TiBiO3 in Pm-3m, No. 221 by DFT-PBEsol → lowest optical phonon at the zone centre (negative if imaginary) -78.36 cm⁻¹
LuScSi2O7 in C2, No. 5, +5.4% [010]/[001] shear strain by DFT-PBEsol → energy relative to the unstrained cell 7.921 meV/atom, shear stress 3.927 GPa, hole mass (harmonic mean over directions) 2.463 m_e
Hg2SSe in R-3m by DFT-PBE → elastic constant C13 48.13 GPa, elastic constant C33 88.15 GPa, elastic constant C44 15.05 GPa, Poisson's ratio (Hill average) 0.376, longitudinal speed of sound in a polycrystal 3.012 km/s, transverse speed of sound in a polycrystal 1.345 km/s
MgB12C2 in R-3m by DFT-PBEsol → formation energy 0.0 eV/atom
K2NiF4-type Sr2ZrO4, +2.4% (001) biaxial strain by revTPSS (remark: doubtful) → electron effective mass 0.55 m_e
Pb2Pd in I4/mmm, No. 139 by DFT (LDA) → density of states within about 0.2 eV of the Fermi level 0.579 states/eV per atom, mean Fermi velocity 8.001 10⁵ m/s
LuTaO4 in Immm by MACE-MPA-0+D3(BJ) (machine-learned potential) → shear modulus (Hill average) 82.65 GPa, Young's modulus (Hill average) 216.8 GPa, highest zone-centre vibration of the computed cell 821.2 cm⁻¹, energy relative to the Cmmm order -14.87 meV/atom, Poisson's ratio (Hill average) 0.312, longitudinal speed of sound in a polycrystal 5.766 km/s
Ni3Fe in R-3m, +1% biaxial strain in the (11-20) plane by DFT-r2SCAN → density of states within about 0.2 eV of the Fermi level 0.913 states/eV per atom, mean Fermi velocity 3.518 10⁵ m/s, spin polarisation near the Fermi level -69.78 %, largest spin moment on one atom 2.818 μB [observed: unstrained Ni3Fe (Pm-3m): ordered moment = 2.75 μB (for Fe, neutron diffraction)]
Ir3Si in Pm-3m, No. 221 by DFT-PBE → density 17.86 g/cm³, mean distance to the nearest neighbour 2.709 Å, lattice constant a 3.831 Å, mean distance from the Ir site to its 12 nearest neighbours 2.709 Å [observed: Ir3Si (SeTl type, I4/mcm): density = 18.52 g/cm³]
InGa in Pm-3m by rSCAN → density of states within about 0.2 eV of the Fermi level 0.394 states/eV per atom, mean Fermi velocity 15.11 10⁵ m/s
VNbSe4 in Cmmm, No. 65 by DFT-PBE → magnetic moment 0.1 μB/atom
cubic LAO in Pm-3m, No. 221, ε_biax = +2% in the (111) plane, all other strains zero by PET-OMat-S (machine-learned potential) → energy relative to the unstrained cell 12.64 meV/atom, mean in-plane stress, positive in tension 8.737 GPa
rhodochrosite (manganese(II) carbonate) by DFT-PBE (remark: not the ground state) → volume 11 Å³/atom [observed: volume = 10.28 Å³/atom (diffraction)]
ordered Mg0.5Cd0.5CuO2 in P4mm, No. 99, 2.5 GPa by rev-vdW-DF2 → calculated band gap 0.0 eV
ordered Cd0.5Hg0.5I2 in P-4m2, No. 115 by MACE-MPA-0+D3(BJ) (machine-learned potential) → formation energy -0.7 eV/atom
α-tungsten monoboride in I41/amd, No. 141 by MACE-MPA-0 (machine-learned potential) → formation energy -0.4 eV/atom [observed: formation enthalpy = -17 kcal/mol (298 K)]
Al3Sb2As in P3m1, No. 156 by WC → calculated smallest direct gap 0.375 eV
HfSnO4 in P-4m2, No. 115 by DFT-HSE06 → calculated smallest direct gap 3.657 eV
fcc titanium by DFT-PBE → density of states within about 0.2 eV of the Fermi level 1.641 states/eV per atom, mean Fermi velocity 3.558 10⁵ m/s
YGaAl2N4 in C2/m, -1% uniaxial strain along [100] by DFT-r2SCAN → lattice constant a 10.09 Å, lattice constant b 3.054 Å, lattice constant c 5.351 Å, density 5.484 g/cm³, mean distance to the nearest neighbour 2.048 Å, shortest distance from Al to its first shell of neighbours 1.971 Å
Al2AsBi in P3m1 by DFT-PBE (remark: doubtful) → elastic constant C13 23.05 GPa, elastic constant C33 106.2 GPa, elastic constant C44 22.07 GPa
Cd2SnMgO4 in P4mm, No. 99, 5 GPa by WC → calculated smallest direct gap 0.981 eV
CdZn2S3 in P3m1, No. 156 by Stillinger-Weber (force field) → elastic constant C44 28.17 GPa, Poisson's ratio (Hill average) 0.315, longitudinal speed of sound in a polycrystal 5.392 km/s, transverse speed of sound in a polycrystal 2.801 km/s, elastic Debye temperature 336.4 K
MgSiAs2O8 in Amm2, No. 38 by DFT-PBEsol → volume 11 Å³/atom
NbW3Se8 in Pmm2, No. 25, -1% (010) biaxial strain by GFN1-xTB (tight binding) → density of states within about 0.4 eV of the Fermi level 0.310 states/eV per atom, energy relative to the unstrained cell 2.047 meV/atom, mean in-plane stress, positive in tension -1.794 GPa
KLaC2O6 in Cm, No. 8, ε_biax = +3% in the (001) plane, all other strains zero by HSE06@PBE (remark: doubtful) → calculated band gap 7.7 eV
Au2BiAsO8 in C2, No. 5, +2% [100] uniaxial strain by HSE06@PBE → calculated band gap 2.4 eV
Th3Cd5 in Cmcm, No. 63 by DFT-PBEsol → formation energy -0.1 eV/atom
Mo4SSe7 in Pm by PBE+D3(BJ) → volume 19 Å³/atom
Mn2NiO3 in P-3m1, No. 164 by DFT-PBE → lattice constant a 3.121 Å, lattice constant c 7.292 Å, density 5.847 g/cm³, mean distance to the nearest neighbour 2.166 Å
Cd2SeTe in R3m by Stillinger-Weber (force field) → shear modulus (Hill average) 24.29 GPa, Young's modulus (Hill average) 62.25 GPa, elastic constant C11 81.58 GPa, elastic constant C12 31.40 GPa, elastic constant C13 28.66 GPa, elastic constant C33 86.05 GPa
CoNi2Sn6 in P-3m1 by SevenNet-0 (machine-learned potential) → volume 21 Å³/atom